Simulation summary

Calculations on a (11-20)-oriented surface of magnesium zinc oxide (MgZnO2) (No. 160) (film thickness 4.8 Å) with r²SCAN yield a calculated VBM–CBM gap of 2.46 eV. Measurements on MgZnO2 (alloy, P63mc) find a band gap of 4.5 eV (film). Calculations on sodium lithium phosphide (NaLi5P2) (No. 156) with HSE06 yield a calculated minimum direct band gap of 2.416 eV. Calculations on a (110)-oriented surface of potassium sodium lithium telluride (KNaLi2Te2) (No. 51) (film thickness 7.0 Å) with PBEsol yield a CBM depth below vacuum of 2.66 eV. With HSEsol, we obtain for ScSbSeTe2 (No. 160) a calculated VBM–CBM gap of 0.80 eV. With PBEsol, we obtain for CaAs2O6 (P-31m) a cell volume per atom of 11.6 Å³/atom. With PBEsol, we obtain for the copper(111) surface (No. 225) (film thickness 22.7 Å) an E_vac − EF of 4.93 eV. Experiment gives it a work function of 4.86 eV (single crystal, (111) face, photoelectric). With PBEsol, we obtain for a neutral N interstitial defect (N_i) in beta-tin silicon (supercell size: 32 atoms) an average DOS within approximately ±0.4 eV of the Fermi level of 0.371 states/eV per atom. With PET-OMat-S (machine-learned potential), we obtain for a neutral Pb monovacancy (V_Pb) in Pb2SSe (No. 166) (28-atom cell, μi = μi(pure element)) a ΔEf of 1.86 eV. Calculations on a sheet of MoSeTe (C2/m) (1 layer) with rev-vdW-DF2 yield an average nearest-neighbour interatomic distance of 2.600 Å, a thickness t measured between outermost atomic centres of 3.683 Å, an a-axis lattice constant of 3.422 Å and a lattice parameter b of 5.911 Å. With PBEsol, we obtain for the neutral N self-interstitial (N_i) in HfTi2CN2 (No. 164) (24-atom cell, μi = μi(pure element)) a ΔEf of 2.53 eV. With PBE, we obtain for intermetallic NbWAl10 (No. 149) (remark: doubtful) an average DOS within approximately ±0.4 eV of the Fermi level of 0.292 states/eV per atom. Calculations on Sb substituting for Nb (Sb_Nb) in tantalum niobium carbide (TaNbC2) (No. 187) (1/9 substitution) with PET-OMat-S (machine-learned potential) yield a substitution energy of 3.88 eV. Calculations on N substituting for O (N_O) (site 3 of 4) in SnSiO4 (No. 7) (with 12.5% nitrogen) with mBJ yield a net spin magnetization integrated over the cell of 1 μB and a largest local spin magnetic moment μ_spin of 0.607 μB. With RPBE, we obtain for a neutral Zr monovacancy (V_Zr) in zirconium nitride iodide (No. 166) (24-atom cell, μi = μi(pure element)) (remark: doubtful: it includes the strain energy of another functional's geometry) a ΔEf of 8.96 eV. With PBE, we obtain for the Pb4S3Se(11-20) surface (No. 166) (film thickness 4.3 Å) a valence band maximum below the vacuum level of 4.82 eV. Calculations on a neutral Co monovacancy (V_Co) in epsilon-cobalt monosilicide (supercell size: 32 atoms) with PBE yield an average outward displacement of the defect's nearest neighbors of -0.035 Å and a maximum displacement of a host atom from its unrelaxed position of 0.093 Å.